Within WC, hcp Ir (external pressure of 15 GPa) is found to have a density of states N(E) averaged over approximately E<sub>F</sub> ± 0.2 eV of 1.103 states/eV per atom. Ga2O2Se (I4/mmm) was studied in PBEsol, where its density of states N(E) averaged over approximately E<sub>F</sub> ± 0.2 eV equals 0.178 states/eV per atom. Within PBE, Nb2AsP (Imm2) (+1% biaxial strain in the (001) plane, other dimensions held) (remark: doubtful) is found to have a density of states N(E) averaged over approximately E<sub>F</sub> ± 0.2 eV of 0.187 states/eV per atom. Within AM05, HfZrNbN<sub>3</sub> (P3m1, No. 156) (+1.5% isotropic strain within the (0001) plane) is found to have a density of states N(E) averaged over approximately E<sub>F</sub> ± 0.2 eV of 0.355 states/eV per atom. CoPdSi<sub>2</sub> (P2<sub>1</sub>, No. 4) (+1% isotropic strain within the (001) plane) was studied in PBEsol, where its density of states N(E) averaged over approximately E<sub>F</sub> ± 0.2 eV equals 0.422 states/eV per atom, its total energy per atom referenced to zero strain equals 1.744 meV atom⁻¹ and its half-trace of the in-plane stress tensor (compression negative) equals 2.273 GPa. Within r2SCAN, HgSnBi<sub>2</sub> (R3m, No. 160) is found to have a density of states N(E) averaged over approximately E<sub>F</sub> ± 0.2 eV of 0.261 states/eV per atom and a mean magnitude of the group velocity on the Fermi surface of 5.144 10⁵ m/s. Ru<sub>2</sub>RhNi (P2/m, No. 10) (external pressure of 5 GPa) was studied in PBEsol, where its density of states N(E) averaged over approximately E<sub>F</sub> ± 0.2 eV equals 1.283 states/eV per atom and its mean magnitude of the group velocity on the Fermi surface equals 3.654 10⁵ m/s. A sheet of FeSe (uniaxial ε = -2% along the shortest lattice translation) was studied in r2SCAN (remark: doubtful), where its density of states N(E) averaged over approximately E<sub>F</sub> ± 0.2 eV equals 0.693 states/eV per atom. Within r²SCAN+rVV10, Ti<sub>2</sub>TaNbRu<sub>4</sub> (P4/mmm, No. 123) (uniaxially strained by +2% along [110]) (remark: doubtful) is found to have a density of states N(E) averaged over approximately E<sub>F</sub> ± 0.2 eV of 0.771 states/eV per atom. AuSn (Pm-3m, No. 221) was studied in PBEsol, where its density of states N(E) averaged over approximately E<sub>F</sub> ± 0.2 eV equals 0.417 states/eV per atom, its mean magnitude of the group velocity on the Fermi surface equals 12.88 10⁵ m/s, its Voigt–Reuss–Hill shear modulus equals 4.96 GPa, its E<sub>Hill</sub> equals 14.61 GPa and its structural energy difference relative to the P63/mmc form equals 159.6 meV atom⁻¹. Experiment gives AuSn (P63/mmc) a Young's modulus of 71 GPa (resonance). RhCuAl<sub>4</sub> (P4/mmm, No. 123) (external pressure of 5 GPa) was studied in r2SCAN, where its density of states N(E) averaged over approximately E<sub>F</sub> ± 0.2 eV equals 0.411 states/eV per atom. Within PBE, La<sub>2</sub>CuVO<sub>6</sub> (P4/mmm, No. 123) is found to have a density of states N(E) averaged over approximately E<sub>F</sub> ± 0.2 eV of 0.350 states/eV per atom, an electron spin polarization in an energy window around E<sub>F</sub> of 54.79 % and a maximum local spin moment of 0.707 Bohr magnetons.